| Formula | Space group | Case | experimental value | Theory | Result |
|---|---|---|---|---|---|
| tetragonal S1 Sb2 Zn4 | P4/mmm, #123 | - | - | DFT-PBE | density 5.479 g/cm³; mean distance to the nearest neighbour 2.703 Å; lattice constant a 5.495 Å; lattice constant c 5.392 Å; mean distance from the Sb site to its 6 nearest neighbours 2.730 Å |
| tetragonal Al1 Cu1 Nb1 Ni1 | P4mm, #99 | - | - | PET-OMat-S (machine-learned potential) | energy of formation -0.3 eV/atom |
| tetragonal chromium(III) tantalate | I4_1md, #109 | - | - | DFT-HSE06 | net moment 0.5 μB/atom |
| tetragonal Gd1 Ge2 Ru2 | I4/mmm, #139 | under biaxial strain of +1% in the (001) plane, other dimensions fixed | - | r²SCAN+rVV10 | density of states within about 0.2 eV of the Fermi level 0.488 states/eV per atom; spin polarisation near the Fermi level -4.42 %; largest spin moment on one atom 6.832 μB |
| B1 sodium bromide | - | ε_biax = +1.5% in the (111) plane | unstrained NaBr (NaCl structure, Fm-3m): band gap 7.5 eV (approximate value) | DFT-HSE06 | calculated band gap 5.1 eV |
| Sr2TiNbO6 | P4/mmm | -1.6% uniaxial strain along [001] | - | DFT-r2SCAN | density of states within about 0.2 eV of the Fermi level 0.197 states/eV per atom |
| orthorhombic Hf1 O8 Sn1 Zr2 | Amm2, #38 | ε_biax = +1% in the (010) plane | - | DFT-PBE | longest distance from Sn to its first shell of neighbours 2.088 Å; strain normal to the (010) plane -0.909 % |
| cubic Ga1 In3 P4 | P-43m, #215 | - | - | DFT-PBE | lowest optical phonon at the zone centre (negative if imaginary) 65.94 cm⁻¹ |
| beta-strontium dibromide | Fm-3m, #225 | - | - | PW91 | bulk modulus 30 GPa |
| hexagonal Cu1 N4 Sc2 Si1 | P-6m2, #187 | - | - | DFT-PBE | density of states within about 0.2 eV of the Fermi level 0.481 states/eV per atom |
| hexagonal indium monobismuthide | P6_3/mmc, #194 | - | - | DFT-PBEsol | density 8.973 g/cm³; mean distance to the nearest neighbour 3.124 Å; lattice constant a 4.163 Å; lattice constant c 7.986 Å; shortest distance from Bi to another atom 3.124 Å |
| monoclinic Al2 As2 In2 P1 Sb1 | Pm, #6 | ε_biax = -2% in the (100) plane | - | DFT-PBE | volume 27 Å³/atom |
| tetragonal O9 Pb3 Ti2 Zr1 | P4mm, #99 | - | - | LAK | energy of formation -2.7 eV/atom |
| rhombohedral anhydrous lithium hydroxide | R3m, #160 | uniaxial strain ε = -4.5% along [0001] | unstrained LiOH (P4/nmm): volume 9.08 Å³/atom (diffraction) | DFT-PBEsol | volume 7 Å³/atom |
| tetragonal In1 Na1 O1 | P4/mmm, #123 | - | - | DFT-PBE | density of states within about 0.2 eV of the Fermi level 0.230 states/eV per atom |
| LiMg2Ga | Fm-3m | - | - | vdW-DF-C09 | elastic constant C44 40.11 GPa; Poisson's ratio (Hill average) 0.255; longitudinal speed of sound in a polycrystal 5.088 km/s; transverse speed of sound in a polycrystal 2.920 km/s; elastic Debye temperature 365.8 K |
| tetragonal Ca2 O6 Sc1 V1 | I4/m, #87 | ε_biax = -2% in the (001) plane | - | r²SCAN+rVV10 | volume 11 Å³/atom |
| cubic yttrium hexaboride | Pm-3m, #221 | - | Debye temperature 706 K (CaB6-type cubic, single crystal, calorimetric, low-temperature specific heat) | MACE-MPA-0 (machine-learned potential) | longitudinal speed of sound in a polycrystal 8.008 km/s; transverse speed of sound in a polycrystal 3.705 km/s; elastic Debye temperature 577.8 K |
| tetragonal Ag1 Zn1 | P4/mmm, #123 | +4.5% shear, axes [110] and [001] | - | PET-MAD-S 1.6 (machine-learned potential) | energy relative to the unstrained cell 5.970 meV/atom; shear stress 2.747 GPa |
| monoclinic Al3 La3 N2 O6 | Cm, #8 | uniaxial strain ε = -1.5% along [010] | - | DFT-PBEsol | longest distance from La to its first shell of neighbours 2.678 Å; mean transverse strain 0.429 % |
| rhombohedral zinc silicon nitride | R3m, #160 | - | - | DFT-PBEsol | calculated band gap 0.7 eV |
| hexagonal Co6 Ge6 Mg1 | P6/mmm, #191 | ε_biax = -1.5% in the (0001) plane | - | DFT-PBEsol | density of states within about 0.4 eV of the Fermi level 0.568 states/eV per atom; energy relative to the unstrained cell 6.946 meV/atom; mean in-plane stress, positive in tension -5.817 GPa |
| monoclinic Al5 In1 N6 | Cm, #8 | - | - | revTPSS | mean electron mass 0.26 m_e |
| trigonal Bi1 Ga1 Li2 O4 | P-3m1, #164 | - | - | MACE-MPA-0 (machine-learned potential) | energy of formation -1.5 eV/atom |